Formula	Symmetry	System	Method	Remark	Result	observed
monoclinic benzene (C6H6)	-	(001) plane strained biaxially by +1.5%	r²SCAN+D3(BJ)	-	volume 9.3 Å³ per atom	unstrained C6H6 (P21/c): volume 8.37 Å³/atom (120 K, diffraction)
PdNi6Co3Sn2	P-3m1, No. 164	-	PBEsol+DMFT	-	largest lasting moment of a d shell in the paramagnet 1.684 μB; largest instantaneous moment of a d shell 1.880 μB	-
Sr2CaIrO6	P21/c	-	DFT-LDA	not the ground state; doubtful: differences from other cells or methods may come from unequal k-meshes, smearings or other settings	largest spin moment on one atom 1.135 μB	ordered moment 1.33 μB (for Ir, by neutron diffraction)
HfNbCS	P-3m1, No. 164	-	r²SCAN-L	doubtful: it includes the strain energy of another functional's geometry	energy relative to the P-6m2 order 1.759 meV/atom	-
BaSrNb4O12	P2/m, No. 10	+2.4% biaxial strain in (100), no Poisson relaxation	r²SCAN	-	energy relative to the unstrained cell 13.37 meV/atom; mean in-plane stress, positive in tension 6.642 GPa	-
Mg3ZnSe2Te2	Pmm2, No. 25	-	GGA-PBEsol	-	lowest optical phonon at the zone centre (negative if imaginary) 45.77 cm⁻¹	-
MgCu2In2S5	P1, No. 1	-	HSEsol	-	calculated smallest direct gap 1.060 eV	-
NiAlCl6	C2/m, No. 12	(100) plane strained biaxially by +3%	HSE	-	largest spin moment on one atom 1.026 μB	-
C3NH5I	-	2D form, in the C3NH5Br lattice	HSEsol	without LO-TO splitting	highest zone-center phonon 3205 cm⁻¹	-
ZrHfSi	I4/mmm, No. 139	-	PET-OMat-S (machine-learned potential)	-	elastic constant C44 63.08 GPa; Poisson's ratio (Hill average) 0.301; longitudinal speed of sound in a polycrystal 4.762 km/s; transverse speed of sound in a polycrystal 2.541 km/s; elastic Debye temperature 314.4 K	-
Hf2Zr2Se7Te	Pm, No. 6	+0.75% strain applied along the [100] axis	MACE-MPA-0+D3(BJ) (machine-learned potential)	-	energy relative to the unstrained cell 0.438 meV/atom; uniaxial stress, positive in tension 0.746 GPa	-
Sc5Zn4Al	P4/mmm, No. 123	-	GGA-PBEsol	-	lowest optical phonon at the zone centre (negative if imaginary) 75.28 cm⁻¹	-
Ba3FeSn2O9	P-3m1, No. 164	+1.6% strain along the [11-20] axis, no transverse cell relaxation	r²SCAN	-	mean distance to the nearest neighbour 2.184 Å; shortest distance from Fe to its first shell of neighbours 1.958 Å; longest distance from Fe to its first shell of neighbours 2.001 Å	-
InGa2AlSb4	Ama2	-	HSE	-	onset of strong absorption (10 per μm) 1.958 eV; reflectance at 589 nm 42.66 %; refractive index at 589 nm 4.577; extinction coefficient at 589 nm 0.908; refractive index at 193 nm 0.927; extinction coefficient at 193 nm 2.565	-
Cr2OSeBr2	Pmmn, No. 59	external pressure of 1 GPa	r²SCAN+rVV10	-	largest spin moment on one atom 2.876 μB	-
Cd3Zn2Se2Te3	Imm2, No. 44	-	AM05	-	calculated smallest direct gap 0.659 eV	-
Mg2Cu3ZnO6	Pm, No. 6	-	rev-vdW-DF2	doubtful: a missing or small moment may come from starting with too little spin, or none	reflectance at 589 nm 31.77 %; refractive index at 589 nm 1.413; extinction coefficient at 589 nm 1.569; refractive index at 193 nm 1.841; extinction coefficient at 193 nm 0.828	-
FePd3Ni4	Immm, No. 71	-	EAM (force field)	-	lowest optical phonon at the zone centre (negative if imaginary) 106.2 cm⁻¹	-
Al2CrTeO8	Cmmm, No. 65	-	PET-OMat-S (machine-learned potential)	-	bulk modulus 198 GPa	-
Sr2Bi2O7	C2/m, No. 12	in the Ba2Bi2O7 lattice	r²SCAN	-	onset of strong absorption (10 per μm) 1.899 eV; reflectance at 589 nm 19.58 %; refractive index at 589 nm 2.264; extinction coefficient at 589 nm 0.779; refractive index at 193 nm 1.778; extinction coefficient at 193 nm 0.306	-
Lu6MnAs2	P-62m, No. 189	in the Sc6MnAs2 lattice	GGA-PBEsol	-	calculated band gap 0.00 eV	-
Cd2ZnS2Te	P3m1, No. 156	+0.75% strain applied along the [1-100] axis	HSE	-	calculated band gap 0.53 eV	-
Sc2S3	Fddd, No. 70	+0.8% strain applied along the [001] axis	LC-ωPBE	-	calculated smallest direct gap 6.767 eV	unstrained Sc2S3 (Fddd): band gap 2.8 eV
Sr2AlSbO6	Fm-3m	-	MACE-MPA-0 (machine-learned potential)	-	formation energy -2.67 eV per atom	-
Hg2TeS	P1, No. 1	+2.4% strain applied along the [100] axis	GW (G₀W₀@r²SCAN)	-	calculated band gap 1.39 eV	-
Y3Ni4Si4	Immm	-	GGA-PBE	-	formation energy -0.79 eV per atom	-
TiNi2Zn	P4/mmm, No. 123	-	PET-OMat-S (machine-learned potential)	-	elastic constant C44 70.24 GPa; Poisson's ratio (Hill average) 0.372; longitudinal speed of sound in a polycrystal 5.243 km/s; transverse speed of sound in a polycrystal 2.368 km/s; elastic Debye temperature 339.7 K	-
SnPt2S4Se2	P3m1, No. 156	(0001) plane strained biaxially by -0.75%	r²SCAN+D3(BJ)	-	calculated smallest direct gap 1.188 eV	-
ScNi4Li	F-43m	-	HSE	doubtful: the average over energy may be far from the value at the Fermi level itself, and can even change the other way	density of states within about 0.2 eV of the Fermi level 0.497 states/eV per atom	-
TiCu2Al	Fm-3m	-	r²SCAN	-	density of states within about 0.2 eV of the Fermi level 0.397 states/eV per atom; mean Fermi velocity 5.332 10⁵ m/s	-
PbBeSSe	Cm, No. 8	-	r²SCAN	-	calculated smallest direct gap 1.796 eV	-
Fr3RbAu4	Pmmm, No. 47	-	HSE	without LO-TO splitting	highest zone-center phonon 66 cm⁻¹	-